* chalcopyrite MgSiN2 [I-42d]: DFT-r2SCAN shear modulus 107 GPa, Young's modulus 269 GPa; vs experimental value: MgSiN2 (Pna21): shear modulus = 113 GPa (powder), Young's modulus = 281 GPa (ceramic)
* PtTe₅ [P3̄m1, trigonal]: r2SCAN+D4 net moment 0.00 μB/atom
* hafnium indium carbide MAX phase: DFT-r2SCAN phonon-limited resistivity at 300 K along the best direction 9.15 μΩ cm, ratio of the highest to the lowest resistivity by direction 4.99, phonon-limited resistivity at 77 K by Ziman's formula in r2SCAN 1.91 μΩ cm, rise of the phonon-limited resistivity with temperature at 300 K in r2SCAN 0.385 % per K, Drude lifetime of the electrons at 300 K in r2SCAN 22.3 fs, plasma energy in r2SCAN 4.19 eV
* ordered Cd₀.₁₅Zn₀.₈₅O [Pm, monoclinic]: DFT-HSE06 net moment 0.00 μB/atom
* Cu₃Al₁₃O₂₆H₁₀ [R3̄m, rhombohedral]: r2SCAN, for one domain at 0 K size of the longitudinal piezoelectric coefficient d along c 23.7 pC/N
* Cu₃Sc₂InO₆ [P6₃/mcm, hexagonal]: r2SCAN+U shear modulus 42 GPa, Young's modulus 115 GPa
* ScMo₂C₃ [P6₃/mmc, hexagonal], spin-orbit: if heavy: DFT-r2SCAN logarithmic mean energy of the phonons that couple in r2SCAN, with any correction for spin-orbit coupling 37.9 meV, London penetration depth without defects in r2SCAN, with any correction for spin-orbit coupling 60 nm, coherence length without defects in r2SCAN, with any correction for spin-orbit coupling 42 nm, spread of the superconducting gap over the Fermi surface in r2SCAN, with any correction for spin-orbit coupling 32 %, product of λ and the phonons' mean square energy in r2SCAN, with any correction for spin-orbit coupling 1558 meV²
* NaPb₂Mg₂V₃O₁₂ [I4₁/acd, tetragonal]: r2SCAN+U energy of formation -2.41 eV/atom